We ran PET-MAD-S 1.6 (machine-learned potential) on Ca$_{4}$GaP (P4/mmm, no. 123) and found that its incompressibility is 35 GPa. When LiAu$_{2}$ZnAl (P3m1, no. 156) (fixed MgAu$_{2}$ZnAl cell) is calculated with HSE06 hybrid DFT, the calculated E$_{gap}$ is 0.0 eV. When ZnAl$_{4}$As$_{4}$S (R3m, no. 160) (fixed ZnGa$_{4}$As$_{4}$S cell) is calculated with r2SCAN meta-GGA, the min. optical phonon freq. at Γ (imag. as negative) is 53.27 cm^-1. When FeNiCo$_{2}$Ge$_{8}$ (Immm, no. 71) is calculated with r2SCAN meta-GGA, the ΔE$_{f}$ is 0.1 eV/atom. We ran revTPSS on FeSb$_{2}$ (iron diantimonide) (Pnnm, no. 58) and found that its mean atomic volume is 19 A^3/atom. In experiments on it, the volume is 20.32 Å³/atom (diffraction). When Sr$_{2}$IrNiO$_{6}$ (Fm-3m, no. 225) is calculated with DFT-LDA, the mean atomic volume is 11 A^3/atom. We ran AM05 on CaO$_{2}$ (calcium peroxide) (Cmcm, no. 63) (+3% biaxial (001) strain at constant perpendicular cell length) and found that its energy relative to the unstrained structure is 10.69 meV atom⁻¹ and its average in-plane stress (tensile positive) is 3.848 GPa. When ErHAt$_{2}$ (P6$_{3}$/mmc, no. 194) is calculated with rVV10, the mass per unit volume is 8.562 g/cm3, the mean NN distance is 2.799 angstrom, the cell parameter a is 4.050 angstrom, the cell length c is 16.06 angstrom and the average Er-site bond length (3 nearest neighbors) is 2.339 angstrom. When GaAlB$_{2}$N$_{4}$ (Cm, no. 8) is calculated with r2SCAN meta-GGA, the mass per unit volume is 4.425 g/cm3, the mean NN distance is 1.658 angstrom, the cell parameter a is 9.323 angstrom, the b is 2.827 angstrom, the cell length c is 5.023 angstrom and the lattice angle β of the conventional cell is 98.75 °. When CdTiN2 (R-3m) (on the lattice of CdHfN2) is calculated with r2SCAN meta-GGA, the calculated E$_{g}$ (direct) is 1.259 eV. When FrGe$_{2}$F$_{5}$ (I4/mmm, no. 139) is calculated with PET-MAD-S 1.6 (machine-learned potential), the min. optical phonon freq. at Γ (imag. as negative) is -301.8 cm^-1. When Al$_{7}$P$_{5}$Sb$_{2}$ (R3m, no. 160) is calculated with r2SCAN+D4, the mean atomic volume is 23 A^3/atom. When Pd$_{2}$S$_{2}$IBr$_{3}$ (Pm, no. 6) is calculated with LDA+SOC (remark: doubtful: it includes the strain energy of another functional's geometry), the ΔE$_{f}$ is -0.5 eV/atom. We ran PBEsol+SOC on CoCu$_{2}$In$_{2}$ (P3m1, no. 156) (at p = 8 GPa) (remark: doubtful) and found that its largest atomic spin magnetic moment is 0.048 μ_B. We ran DFT-LDA on SrMg$_{3}$SnN$_{4}$ (Cm, no. 8) (remark: doubtful: it includes the strain energy of another functional's geometry) and found that its ΔE$_{f}$ is -0.8 eV/atom. We ran OFR2 on Li$_{2}$Ga (Cmcm, no. 63) and found that its mean atomic volume is 15 A^3/atom. Experimentally, it has a volume of 15.83 Å³/atom (diffraction).